Within DFT-PBEsol, Mg₃CdZn₂O₆ (space group #156) is found to have an elastic stiffness coefficient c13 of 94.92 GPa, an elastic stiffness coefficient c33 of 170.6 GPa, an elastic stiffness coefficient c44 of 30.66 GPa, a ν_VRH of 0.369, a v_L (polycrystal) of 6.076 km/s and a S-wave velocity of the polycrystalline material of 2.765 km/s. Within DFT (r2SCAN), La₂NiGa₃ (space group #25) is found to have a formation energy of -0.64 eV atom⁻¹. Sr₂LaFeRu₂O₉ (space group #164) was studied in r²SCAN+rVV10, where its magnetic moment equals 0.60 μB/atom. Within hybrid DFT (HSE06), GaAl₂B₂As₅ (space group #160) is found to have a calculated band gap of 0.99 eV. ReRh₂ (space group #71) was studied in MACE-MPA-0 (machine-learned potential), where its lowest zone-center optical phonon frequency (negative if imaginary) equals 112.6 cm⁻¹. Within DFT (r2SCAN), ordered BeSn₀.₅Ge₀.₅P₂ (space group #82) is found to have a volume of 18.7 Å³/atom. HfZr₂S₂Se₄ (space group #156) was studied in HSE06+D3(BJ), where its electron effective mass equals 0.48 mₑ. Ag2CuIn (space group I4/mmm) was studied in DFT (LDA), where its density of states N(E) averaged over approximately E_F ± 0.2 eV equals 0.308 states/eV per atom. Within hybrid DFT (HSE06), Mg₂CdBN₃ (space group #194) (on the lattice of Mg2ZnBN3) is found to have a calculated minimum direct band gap of 0.482 eV. B2 PdCu (space group Pm-3m) (at 8 GPa) was studied in DFT-PBEsol, where its volume equals 12.5 Å³/atom. Experimentally, PdCu (Pm-3m) at ambient pressure has a volume of 13.34 Å³/atom (diffraction). Hg₄Al (space group #71) was studied in hybrid DFT (HSE06) (remark: doubtful: it includes the strain energy of another functional's geometry), where its formation energy equals 0.14 eV atom⁻¹. zirconium(IV) nitride (Zr₃N₄) (space group #166) (-0.8% biaxial strain in the (0001) plane) was studied in DFT (r2SCAN), where its cell length a equals 3.407 Å, its c-axis length equals 25.55 Å, its volumetric mass density equals 6.395 g/cm^3, its average distance from each atom to its closest neighbor equals 2.142 Å, its minimum first-shell distance around Zr equals 2.041 Å and its longest Zr–neighbour distance in the first coordination sphere equals 2.299 Å. In experiments on unstrained Zr3N4 (cubic (c-Zr3N4), I-43d), the density is 7.15 g/cm³.